Calculated properties

orthorhombic terbium manganite was studied in r²SCAN+D4 (remark: in its own antiferromagnetic order; 4f moments left out), where its magnetic moment equals 0.00 μ_B/atom. hexagonal Sc₅Sn₃ (P6₃/mcm, #193) was studied in r²SCAN0, where its volume per atom equals 23.2 A^3/atom. When it is measured, the volume is 22.85 Å³/atom (diffraction). D019 YAl3 (P63/mmc) was studied in revPBE, where its volume per atom equals 20.1 A^3/atom. D03 Fe₃Ga was studied in B3LYP, where its unit-cell parameter a equals 5.948 Å. Experiment gives it a = 5.812 Å. Within DFT (LDA), cubic Laves phase GdIr₂ is found to have a m_spin(Gd) of 6.95 Bohr magnetons. α-quartz-type gallium arsenate was studied in revPBE+D3, where its unit-cell parameter a equals 4.979 Å and its cell length c equals 11.545 Å. Experimentally, it has a = 4.997, c = 11.386 Å (experimental value quoted from Cambon et al.). Within vdW-DF2, tetragonal uranium diarsenide (P4/nmm, #129) (remark: in its own antiferromagnetic order) is found to have a magnetic moment of 0.00 μ_B/atom. orthorhombic Rb(H₂SeO₃)(HSeO₃) (P2₁2₁2₁, #19) was studied in LAK, where its volume per atom equals 13.7 A^3/atom. Experiment gives it a volume of 13.74 Å³/atom (diffraction). monoclinic phosphorus pentaselenide (P2₁/c, #14) was studied in revPBE+D3, where its ΔE_f equals 0.05 eV atom⁻¹. Within vdW-DF2, Th2S3 (Pnma) is found to have a volume per atom of 25.6 A^3/atom. Experimentally, Th2S3 (Pnma) has a volume of 23.61 Å³/atom (diffraction). Within B3LYP, double perovskite Ca₂AlNbO₆ is found to have a calculated E_g of 5.43 eV. double perovskite cesium sodium iron chloride (Fm-3m, #225) was studied in PBE+D3, where its calculated min. direct gap equals 0.82 eV. Experiment gives it a band gap of 2.07 eV. B2 RuGa (Pm-3m) was studied in r²SCAN0, where its ΔE_f equals -0.50 eV atom⁻¹. As measured, it has a formation enthalpy of -70.8 kJ/mol (give or take 0.024, by direct synthesis calorimetry). Within hybrid DFT (HSE06), GdN (Fm-3m) is found to have a ΔE_f of -1.60 eV atom⁻¹. Experimentally, it has a formation enthalpy of -331 kJ/mol, or -1.72 eV/atom (rock salt). orthorhombic Na₃VB₆O₁₃ (P2₁2₁2₁, #19) was studied in DFT-PBEsol, where its calculated E_g equals 3.51 eV. cubic mercury chromium selenide (Fd-3m, #227) was studied in DFT-PBE, where its volume per atom equals 23.0 A^3/atom. rhombohedral thallium bismuth sulfide (R-3m, #166) (r2SCAN+rVV10 optimized structure) was studied in r²SCANh, where its calculated E_g equals 1.00 eV. When it is measured, the band gap is 0.4 eV. Within revPBE, pyrochlore Cd₂Re₂O₇ is found to have a magnetic moment of 0.00 μ_B/atom. orthorhombic LuCoC₂ (Amm2, #38) was studied in BEEF-vdW, where its m_spin(Co) equals 0.00 Bohr magnetons. Within r²SCAN+D4, RbCaF3 (Pm-3m) is found to have a unit-cell parameter a of 4.442 Å. As measured, it has a = 4.452 Å. hübnerite (manganese tungstate) was studied in HSEsol, where its calculated E_g equals 3.33 eV. Within DFT (r2SCAN), La3Se4 (I-43d) is found to have a ΔE_f of -2.31 eV atom⁻¹. When it is measured, the formation enthalpy is -1340 kJ/mol (298 K). green phase Er211 was studied in PBE+D3, where its electronic part of the relative permittivity (ε_el) equals 6.49. Within DFT (LDA), monoclinic europium(III) tungstate (C2/c, #15) is found to have a m_spin(Eu) of 5.94 Bohr magnetons.